First-principles data

formula, symmetry, experimental value, functional, static index of refraction (electronic only), ε∞, RI at 589 nm, birefringence Δn at long wavelengths, Δn at 589 nm, Abbe number
Fe2(SO4)3 (ferric sulfate), "R-3, No. 148", "refractive index 1.775 (powder, at 589 nm)", r²SCAN+U shifted to the HSE06 gap, 1.75, 3.06, 1.81, 0.002, 0.003, 17